Sc2S2Te in Immm, orthorhombic, biaxially strained by +3% in the (100) plane by r²SCAN → cell length a 3.859 Å, cell length b 5.253 Å, lattice parameter c 13.02 Å, density 3.545 g/cm3, average nearest-neighbour interatomic distance 2.640 Å, shortest S–X distance (X in the first shell) 2.565 Å
Au3NbSe2STe in Cm by HISS → conduction-band effective mass 0.33 m₀
Zr3GeO8 in P-43m by SCAN → average volume per atom 11 A^3/atom; vs experiment: Zr3GeO8 (I-42m): volume 10.91 Å³/atom (diffraction)
zinc hexafluorozirconate (ZnZrF6) in R-3, rhombohedral, uniaxial strain ∥ [0001]: -0.8% by HSE06+BSE → E_b (lowest direct exciton) 2.614 eV, optical gap (lowest bright exciton) 6.572 eV, 589 nm refractive index with excitonic contributions included 1.532
ordered Ga0.125Al0.875As in P3m1, trigonal by r²SCAN (remark: without LO-TO splitting) → top zone-centre optical mode 394 cm-1
Mo3S3Se2Te in P3m1, trigonal by r2SCAN+rVV10 → density 6.169 g/cm3, average nearest-neighbour interatomic distance 2.494 Å, cell length a 3.298 Å, lattice parameter c 19.14 Å, Mo-site bond length averaged over the 6 nearest neighbours 2.515 Å
ordered Mg1.75Zn0.25Sn in P-43m, cubic by GGA-PBEsol → VRH Poisson's ratio 0.286, longitudinal sound velocity v_l (polycrystalline) 4.345 km/s, polycrystalline transverse sound velocity 2.379 km/s, θ_D from elastic constants 270.1 K
Ta3B4 in Immm, orthorhombic by r²SCAN → average volume per atom 10 A^3/atom; vs experiment: volume 10.30 Å³/atom (diffraction)
TlAl3P4 in P3m1, trigonal by GFN1-xTB (tight binding) → minimum optical phonon frequency ω_min at the Γ point (imaginary modes negative) 41.30 cm-1
NaLi2KI4 in I-42m, tetragonal by SevenNet-0 (machine-learned potential) → elastic stiffness c44 5.46 GPa, VRH Poisson's ratio 0.326
ScGa2 in P6/mmm, hexagonal by GGA-PBEsol → density 5.931 g/cm3, cell length a 4.313 Å, lattice parameter c 3.204 Å
Ta3Ru4Al in Cmmm, orthorhombic by r²SCAN → density of states within about 0.2 eV of the Fermi energy 0.736 states/eV per atom